Calculated properties

| Compound | Symmetry | Case | expt. | Theory | Remark | Result |
|---|---|---|---|---|---|---|
| Au2RbSbP2 | C2/c | - | - | r2SCAN+rVV10 | - | bulk modulus 41 GPa |
| WKF7 | R3 | - | - | HSE06 | - | theoretical bandgap 6.43 eV |
| NaInBi2 | P4/mmm | - | - | r2SCAN | - | volume 28.9 Å^3/atom |
| vanadium(IV) oxide(M2) | C2/m | - | - | r2SCAN+U | - | modulus of rigidity (G) 100.7 GPa; Young's modulus 262 GPa |
| BiBaLi | P4/nmm | - | - | r2SCAN | - | ρ 5.96 g/cc; formation energy ΔE_cp relative to the most competing phases -64 meV/atom; cohesive energy per atom 3.00 eV/atom |
| AuPd5Eu2H | Ima2 | - | - | r2SCAN | the magnetic order is undecided | magnetic moment per atom 0.00 μ_B/atom |
| SnBaLi2S4 | I-42m | start: r²SCAN | band gap = 3.07 eV (powder) | G0W0 from r2SCAN | - | lowest direct QP gap from one-shot GW starting from r2SCAN 4.33 eV; offset of the smallest direct gap above the band gap in G0W0 starting from r2SCAN 0.00 eV |
| SnNiLa | Pnma | - | - | r2SCAN | - | modulus of rigidity (G) 32 GPa; Young's modulus 84 GPa |
| Co2Na5F12 | P1 | - | - | r2SCAN+U | - | ρ 3.18 g/cc; formation energy ΔE_cp relative to the most competing phases 15 meV/atom |
| Sr(N3)2 (strontium diazide) | Fddd | compare: mixture | - | LDA against the same mixture | - | LDA energy relative to the mixture of competing phases -70 meV/atom |
| CdCu2Se6 | P1 | spin-restricted | - | r2SCAN | - | E_f -0.22 eV/atom |
| LaNa3O3 | Pm-3m | start: r²SCAN | - | G0W0 from r2SCAN | - | lowest direct QP gap from one-shot GW starting from r2SCAN 2.74 eV; offset of the smallest direct gap above the band gap in G0W0 starting from r2SCAN 0.00 eV |
| V3Ge2Si4 | I4/mmm | - | - | r2SCAN | - | E_f -0.27 eV/atom |
| SnMg2SiP4 | I-4 | - | - | r2SCANh | - | volume 22.8 Å^3/atom |
| CaTe2O5 | P21/c | - | - | HSE06 | - | theoretical smallest direct gap 4.82 eV |
| RhTi6Ge | F4132 | - | - | PBEsol | - | volume 15.3 Å^3/atom |
| Na2N3F | C2/c | - | - | r2SCAN | - | E_f -1.06 eV/atom |
| TiFeLi2O4 | Cm | - | - | r2SCAN+U | - | volume 9.2 Å^3/atom |
| orthorhombic caesium lead chloride | Pnma | - | density = 4.24 g/cm³ (orthorhombic, 298 K) | r2SCAN+rVV10 | - | ρ 4.29 g/cc; formation energy ΔE_cp relative to the most competing phases 10 meV/atom; cohesive energy per atom 3.39 eV/atom |
| SnPt5Si | P4/mmm | - | - | r2SCAN | - | ρ 16.54 g/cc; formation energy ΔE_cp relative to the most competing phases 125 meV/atom; cohesive energy per atom 5.64 eV/atom; density of states at the Fermi level 0.15 per eV per atom |
| Fe2K4Cs2O5 | C2/m | - | volume = 21.66 Å³/atom (diffraction) | r2SCAN | - | volume 21.1 Å^3/atom |
| natisite-type lithium titanosilicate | - | - | - | TASK | - | theoretical energy difference ΔE_g between the smallest direct and fundamental band gaps in TASK 0.24 eV |
| Li11Ga3 | R3m | - | - | PBE | - | ρ 2.06 g/cc; formation energy ΔE_cp relative to the most competing phases 8 meV/atom; cohesive energy per atom 2.02 eV/atom; density of states at the Fermi level 0.42 per eV per atom |
| Cu2TiBr6 | C2/m | - | - | r2SCAN+rVV10 | - | ρ 4.61 g/cc; formation energy ΔE_cp relative to the most competing phases 21 meV/atom; cohesive energy per atom 3.32 eV/atom |
| Nb2CrO6 | Cmmm | - | - | r2SCAN+U | - | magnetic moment per atom 0.00 μ_B/atom |
| Co6LiGe4P2 | P6/mmm | - | - | PBE | - | theoretical bandgap 0.00 eV |
| double perovskite ReBa2LiO6 | Fm-3m | - | - | DD-r2SCANH with spin-orbit coupling | - | theoretical bandgap 4.03 eV |
| FeCo2CsO6 | I-42d | - | - | r2SCAN+U | - | ρ 3.26 g/cc; formation energy ΔE_cp relative to the most competing phases 167 meV/atom |
| SnIn5Ni2 | P-4m2 | - | - | r2SCAN | - | E_f -0.14 eV/atom |
| ScH6B | Pban | - | - | r2SCAN+D4, harmonic | - | r2SCAN wavenumber of the lowest Γ-point optical phonon (negative when imaginary) 132 1/cm; r2SCAN wavenumber of the highest optical mode at Γ excluding the non-analytical term 2452 1/cm; lowest r2SCAN phonon frequency at zone-boundary points q = G/2 (negative if imaginary) 75 1/cm; wavenumber of the largest imaginary mode at the r²SCAN level (written as negative, 0 if absent) 0 1/cm; maximum phonon energy ħω_max (r²SCAN) 2473 1/cm; average phonon frequency (r2SCAN) 1030 1/cm |
| Ta3Ni4Be2Si2 | Immm | - | - | PBE | - | E_f -0.45 eV/atom |
| Ga2ZnGeN4 | I-42m | - | - | r2SCANh | - | magnetic moment per atom 0.00 μ_B/atom |